DFT results

compound	symmetry	system	theory	remark	result	experimental value
orthorhombic HfTaSi	Amm2	-	GGA-PBE	-	maximum first-shell bond length around tantalum 2.981 Å	-
cristobalite-type BAsO₄	I4̄	-1.5% isotropic strain within the (110) plane	PET-OMat-S (machine-learned potential)	-	strain-induced change in total energy 2.046 meV per atom; average in-plane stress (σxx + σyy)/2 (tensile > 0) -1.841 GPa	-
rhombohedral Mg₃ZnO₄	R3̄m	-	rigid-ion Morse (force field)	-	elastic constant C44 100.4 GPa; ν (Hill average) 0.251; polycrystalline longitudinal sound velocity 8.355 km s⁻¹; polycrystalline shear wave velocity 4.818 km s⁻¹; ΘD (elastic) 754.4 K	-
Cd3ZnBr8	-	sheet, on the lattice of Cd3ZnCl8	LDA	doubtful	electron effective mass 0.32 m0	-
Cs3Tl2Cl5	P4/mmm	-	GGA-PBEsol	-	hole effective mass (harmonic mean over directions) 2.317 m0	-
cubic CuIr₂S₄	-	-	rVV10	doubtful	N(E) within ~0.4 eV of EF 0.506 states/eV per atom	-
tetragonal CoIr₂NiAl₄	I4mm	-	SevenNet-l3i5 (machine-learned potential)	doubtful: it relaxed to a cell whose proportions differ from the given one's by over 8%	incompressibility 208 GPa	-
rhombohedral Sb₃AsSe₃	R3m	same cell size and shape as Tl₃AsSe₃	PET-MAD-S 1.6 (machine-learned potential)	without LO-TO splitting	top zone-centre optical mode 240 cm-1	-
trigonal In₅AlN₆	P3m1	-	GGA-PBEsol	-	cell volume per atom 14.6 Å^3/atom	-
cubic AlSb	F4̄3m	+3% isotropic strain within the (110) plane	GGA-PBE	-	electron effective mass 0.06 m0	unstrained AlSb (F-43m): electron mass = 0.3 m_e (optical)
trigonal CrFeSeTe	P3m1	-	GGA-PBEsol	doubtful	N(E) within ~0.2 eV of EF 0.539 states/eV per atom; spin polarisation of the electronic states near the Fermi level 70.08 %	-
monoclinic W₂TiRuO₈	P2/m	-	GGA-PBE	-	a-axis length 4.828 Å; cell length b 2.867 Å; lattice parameter c 9.635 Å; density ρ 8.029 g/cm3; mean NN distance 1.958 Å; cell angle beta (conventional cell) 91.39 °	-
orthorhombic W₃MoTe₈	Pmm2	-	rev-vdW-DF2	-	a-axis length 3.536 Å; cell length b 14.10 Å; lattice parameter c 6.125 Å; density ρ 9.073 g/cm3; mean NN distance 2.735 Å; minimum distance from Mo to its nearest neighbors 2.732 Å	-
tetragonal HfO₂	P4₂/nmc	-	GGA-PBE	-	cell volume per atom 11.4 Å^3/atom	HfO2 (P21/c): volume = 11.53 Å³/atom (diffraction)
rhombohedral InGa₄Sb₅	R3m	-2% isotropic strain within the (0001) plane	GGA-PBEsol	-	calculated VBM–CBM gap 0.00 eV	-
orthorhombic GeWO₅	Amm2	-	PET-OMAD-S (machine-learned potential)	-	frequency of the lowest Γ-point optical mode (negative values denote imaginary frequencies) 70.08 cm-1	-
orthorhombic PdPt₃GeSi	Pmma	-	MACE-MPA-0 (machine-learned potential)	without LO-TO splitting	top zone-centre optical mode 316 cm-1	-
Ba2BiNbO6	P4/mmm	-	BLYP	-	N(E) within ~0.2 eV of EF 0.110 states/eV per atom	-
Hf2CSn MAX phase	P63/mmc	-	SCAN	-	cell volume per atom 17.0 Å^3/atom	-
monoclinic Hf₃ZrO₈	P2/m	-	MACE-MPA-0 (machine-learned potential)	-	arithmetic mean of the Voigt and Reuss shear moduli 98.15 GPa; E_VRH 254.0 GPa; ν (Hill average) 0.294; polycrystalline longitudinal sound velocity 6.439 km s⁻¹; polycrystalline shear wave velocity 3.480 km s⁻¹; ΘD (elastic) 493.2 K	-
monoclinic Co₂Ag₂Al₃	Cm	[001] axis strained by +2%, remaining dimensions unchanged	GGA-PBE	-	N(E) within ~0.2 eV of EF 0.498 states/eV per atom; strain-induced change in total energy 2.715 meV per atom; longitudinal stress in uniaxial tension (+) or compression (−) 2.986 GPa	-
trigonal Ti₂Mo₃Ni	P3m1	external pressure of 10 GPa	EAM (force field)	-	cell volume per atom 15.2 Å^3/atom	-
Sc2InGaS6	Cm	-	r2SCAN+rVV10	-	electron effective mass 0.83 m0	-
hexagonal ZrMoN₂	P6̄m2	-	PET-OMAD-S (machine-learned potential)	-	cell volume per atom 12.5 Å^3/atom	-
trigonal Pb₂MgSe₂Te	P3̄m1	uniaxial strain ∥ [0001]: +0.8%	GGA-PBEsol	-	calculated VBM–CBM gap 0.31 eV	-
rhombohedral AlGa₃SbP₃	R3m	same cell size and shape as AlGa₃AsP₃	GGA-PBE	-	electron effective mass 0.17 m0	-
trigonal Hf₄Mo₂CN₅	P3̄m1	-	PET-OMAD-S (machine-learned potential)	-	elastic constant C44 122.9 GPa; ν (Hill average) 0.291; polycrystalline longitudinal sound velocity 5.974 km s⁻¹; polycrystalline shear wave velocity 3.241 km s⁻¹; ΘD (elastic) 485.4 K	-
tetragonal BaAl₂Te₄	I422	-	GGA-PBEsol	-	arithmetic mean of the Voigt and Reuss shear moduli 15.79 GPa; E_VRH 39.37 GPa; elastic constant C11 38.44 GPa; elastic constant C12 16.63 GPa; elastic constant C13 16.24 GPa	-
Ag2ClBr	Imma	+1.2% biaxial strain in the (001) plane	GFN1-xTB (tight binding)	-	cell volume per atom 23.6 Å^3/atom	-
rhombohedral TiWCSi	R3m	-	PET-OMat-S (machine-learned potential)	-	cell volume per atom 13.1 Å^3/atom	-
ZnP4	P41212	+1.2% uniaxial strain along [100]	GGA-PBEsol	doubtful	electron effective mass 0.53 m0	-
monoclinic TiHfGe₂Si₂	C2	-	PET-OMAD-S (machine-learned potential)	-	cell volume per atom 15.7 Å^3/atom	-